With LDA, we obtain for karelianite (divanadium trioxide) a largest local magnetic moment (spin contribution) of 1.068 Bohr magnetons. In the lab, it shows an ordered moment of 1.2 μB (for V). Calculations on a two-dimensional crystal of ordered TaSe₁.₅S₀.₅ with PET-OMat-S (machine-learned potential) (remark: doubtful: the cell and its end members may not have kept one structure) yield a mixing energy relative to isostructural TaS₂ and TaSe₂ sheets of -3.833 meV/atom. Calculations on Sr₂Ir₃O₈ (R3̄m, #166) with SevenNet-0 (machine-learned potential) yield a C44 of 22.29 GPa and a maximum zone-centre vibrational frequency of the computational cell of 529.8 cm-1. With PBEsol, we obtain for the (010) surface of Si₂CGe (Cm, #8) (slab thickness = 3.4 Å) an ionization potential (IP) of 4.9 eV. With LDA, we obtain for the (111) surface of elemental tantalum (Ta) (Im3̄m, #229) (slab thickness = 6.7 Å) a work function φ of 4.0 eV. Measurements on the (111) surface of Ta (Im-3m) find a work function of 4 eV (single crystal, (111) face, linear temperature fit extrapolated to 0 K, thermionic emission). With PBEsol, we obtain for the (11-20) surface of InAlS3 (R3c) (9.4 Å film) a CBM depth below vacuum of 4.8 eV. Calculations on LaSO (Cmce, #64) with MACE-MPA-0+D3(BJ) (machine-learned potential) yield a cell volume per atom of 19 Å^3/atom. Experiment gives LaSO (Cmce) a volume of 19.43 Å³/atom (diffraction). Calculations on Hf2TiZrS8 (P2/m) with LAK (remark: doubtful: it includes the strain energy of another functional's geometry) yield an energy relative to the composition-weighted average of Hf₃ZrS₈ and Ti₃ZrS₈ in their P2/m forms of 6.446 meV/atom. Calculations on the (0001) surface of beta-trisilicon tetranitride (slab thickness = 7.3 Å) with r2SCAN (remark: doubtful: it includes the strain energy of another functional's geometry) yield a specific surface energy of 3.0 J/m2. As measured, Si3N4 (phase not stated) has a mean surface energy of 1.8 J/m² (powder, clean, not oxidised). With r2SCAN, we obtain for BaSrZrSnO₆ (I4̄, #82) a cell volume per atom of 14 Å^3/atom. With PET-OMAD-S (machine-learned potential), we obtain for Al substituting for Si (site 4 of 4) in TiTaSi4 (C2) (1 in 20) a substitutional energy of 0.0 eV. With PBE, we obtain for a neutral nitrogen-site vacancy (V_{N}) in a sheet of InB₂N₃ (24-atom simulation cell) a total spin moment per cell of 1 Bohr magnetons and a largest local magnetic moment (spin contribution) of 0.293 Bohr magnetons. With PBE, we obtain for Mn₂PtNi (Cmmm, #65) a density of states within about 0.4 eV of the Fermi energy of 0.643 states/eV per atom, a spin polarization near the Fermi level of -20.31 % and a largest local magnetic moment (spin contribution) of 3.584 Bohr magnetons. With PBE+D3, we obtain for the (112̄0) surface of ordered Mg₀.₅Zn₀.₅Te (P3m1, #156) (slab thickness = 6.6 Å) a CBM depth below vacuum of 2.9 eV. With PBEsol, we obtain for a neutral germanium-on-cobalt antisite (Ge_{Co}) (6-fold site) in Ti₄Co₇Ge₆ (Im3̄m, #229) (34-atom supercell, referenced to the pure elements) (remark: doubtful) an E_f of 4.5 eV. With r2SCAN, we obtain for the (112̄0) surface of La₂SSe₂ (P6̄m2, #187) (slab thickness = 9.3 Å) an ionization potential (IP) of 4.1 eV. With PBE+D3(BJ), we obtain for lead on the arsenic site (Pb_{As}) (next to 6 Te) in diarsenic tritelluride (As₂Te₃) (C2/m, #12) (1 out of 12) a substitutional energy of 0.0 eV. With PBE, we obtain for the (001) surface of B1 indium mononitride (slab thickness = 7.0 Å) (remark: doubtful) a density of states within about 0.2 eV of the Fermi energy of 0.119 states/eV per atom. With r²SCAN+D3(BJ), we obtain for a two-dimensional crystal of Hf₂ZrS₄Te₂ (C2/m, #12) (number of layers: 1) a mean distance to the closest neighbouring atom of 2.617 Å, a vertical distance between the top and bottom atoms of 3.740 Å, a lattice parameter along the a axis of 6.511 Å and a cell length b of 11.27 Å. Calculations on the (010) surface of RuVO4 (P21/c) (9.5 Å film) with PET-OMat-S (machine-learned potential) yield a specific surface energy of 1.2 J/m2. With PBEsol, we obtain for magnesium on the aluminum site (Mg_{Al}) in Bi₂FeAlO₆ (R3, #146) (1 out of 4) a total spin moment per cell of 19 Bohr magnetons and a largest local magnetic moment (spin contribution) of 3.941 Bohr magnetons. Calculations on AuCuSn2 (P-3m1) with PBE yield a lattice parameter along the a axis of 4.310 Å, a c-axis length of 5.335 Å, a theoretical density of 9.635 g/cm3, a mean distance to the closest neighbouring atom of 2.719 Å and a shortest interatomic distance d_min of 2.667 Å. As measured, it has a = 4.26, c = 5.269 Å (single crystal, X-ray diffraction). With LDA, we obtain for Zn₃SiSe (P3m1, #156) a density of states within about 0.2 eV of the Fermi energy of 0.172 states/eV per atom. Calculations on ordered In₀.₈Ga₀.₂As₀.₈Sb₀.₂ (R3m, #160) with PET-OMAD-S (machine-learned potential) (remark: without LO-TO splitting) yield a maximum zone-center phonon frequency (no LO-TO splitting) of 241 cm-1. Calculations on δ-gallium monoselenide with LDA yield a calculated width of the largest electronic gap close to E_F of 0.542 eV and a calculated HOMO-LUMO energy gap ΔE_HL of 0.542 eV. As measured, GaSe (P63mc) has a band gap of 3.0 eV (film, 2 layers, 77 K, scanning tunnelling spectroscopy). With LDA, we obtain for the (110) surface of SrMgScCd (P4mm) (7.8 Å film) a work function φ of 3.3 eV. With PBEsol, we obtain for zinc tin trioxide (ZnSnO₃) (C2/m, #12) (remark: doubtful) a directionally averaged hole effective mass (harmonic mean) of 3.823 m0. Calculations on zincblende indium monophosphide (F4̄3m, #216) with PBE yield a calculated width of the largest electronic gap close to E_F of 0.475 eV and a calculated HOMO-LUMO energy gap ΔE_HL of 0.475 eV. In experiments on it, the band gap is 1.34 eV (cubic, 293 K). Calculations on MnFeNi (Pmmm, #47) with MACE-MPA-0 (machine-learned potential) yield a compression modulus of 128 GPa. Calculations on ScAl₃Ga₄S₁₂ (R3, #146) with HSE06 (remark: doubtful: it includes the strain energy of another functional's geometry) yield an energy relative to the composition-weighted average of ScGaS₃ and AlGaS₃ in their R3c forms of 6.987 meV/atom. With PBEsol, we obtain for the (100) surface of monoclinic CoGe (C2/m) (5.7 Å film) a work function φ of 4.5 eV. Calculations on a neutral interstitial hydrogen atom (Hᵢ) in CdMnSe₂ (Cm, #8) (32-atom simulation cell) with PBEsol yield a total spin moment per cell of 1 Bohr magnetons and a largest local magnetic moment (spin contribution) of 4.044 Bohr magnetons.